First-principles data

Q: What does hybrid DFT (HSE06) give for triclinic C12H9NO4 [P-1, #2]?
A: The computed band gap is 3.85 eV.

Task: estimate the DFT (r2SCAN) result for rhombohedral Al2SrSb2O7 [R32, #155].
Answer: hole mass (in the ab plane) 4.6 m_e and hole mass (along c) 1.2 m_e

Task: estimate the DFT (r2SCAN) result for Zr2TaMo3 [R-3m].
Answer: states at Fermi level with spin-orbit coupling 0.61 per eV per atom

Task: estimate the DFT (r2SCAN) result for CoPd2Al3 [P4/mmm].
Answer: interband ε2 (0.5 eV) 34, interband ε2 (0.75 eV) 40, interband ε2 (1 eV) 40, interband ε2 (1.25 eV) 10, interband ε2 (1.5 eV) 6.1 and interband ε2 (2 eV) 5.8

Task: estimate the r2SCAN+rVV10 result for tetragonal Ba6As3O2 [I4/mmm, #139].
Answer: interband ε2 (3 eV) 4.6 and interband ε2 (5 eV) 5.4

Task: estimate the r2SCAN+rVV10 result for rhombohedral BS [R3m, #160].
Answer: mean electron mass 0.43 m_e

Task: estimate the DFT (r2SCAN) result for trigonal WV2 [P-3m1, #164].
Answer: mean Bader basin volume (V) 11.3 Å³ and mean Bader basin volume (W) 19.9 Å³

Task: estimate the DFT (r2SCAN) result for orthorhombic Re4NdSi2 [Pnnm, #58].
Answer: energy of formation -0.49 eV/atom

Q: What does DFT (r2SCAN) give for hexagonal AlCuSc [P-62m, #189]?
A: The unscreened plasma energy of free electrons is 3.88 eV, the least unscreened plasma energy over polarisations is 2.45 eV, the lowest plasmon is 14.61 eV, the plasmonic quality −ε1/ε2 at 633 nm is 0.10, the sunlight absorbed by an opaque piece is 40 % and the daylight through a 10 nm film is 23 %.

Q: What does DFT (r2SCAN) give for monoclinic IrNiFe4 [P2_1/m, #11]?
A: The states at Fermi level with spin-orbit coupling is 0.68 per eV per atom and the cohesive energy with spin-orbit coupling is 4.95 eV/atom.

Task: estimate the r2SCAN+U+rVV10 result for trigonal PdCu2Tl3Br8 [P-3m1, #164].
Answer: mean Bader charge (Tl) 0.75 e, mean Bader charge (Cu) 0.60 e, mean Bader charge (Pd) 0.58 e and mean Bader charge (Br) -0.50 e

Q: What does DFT (r2SCAN) give for monoclinic Am4Cu4K2S9 [C2/m, #12]?
A: The energy of formation is -1.43 eV/atom.

Q: What does DFT (r2SCAN) give for monoclinic Ba2CdH6P4O16 [P2_1/c, #14]?
A: The volume is 11.6 Å³/atom.
In the lab, it shows a volume of 11.49 Å³/atom (diffraction).

Task: estimate the DFT (r2SCAN) result for tetragonal IrLi4O5 [I4/m, #87].
Answer: energy of formation -1.64 eV/atom

Q: What does DFT (r2SCAN) give for orthorhombic Au2PtCa3 [Cmmm, #65]?
A: The colour CIELAB (L*) is 82, the colour CIELAB (a*) is -5, the colour CIELAB (b*) is 8 and the colour CIELAB (C*) is 10.

Q: What does DFT (r2SCAN) give for cubic RhMoTiHf [F-43m, #216]?
A: The interband ε2 (3 eV) is 23 and the interband ε2 (5 eV) is 11.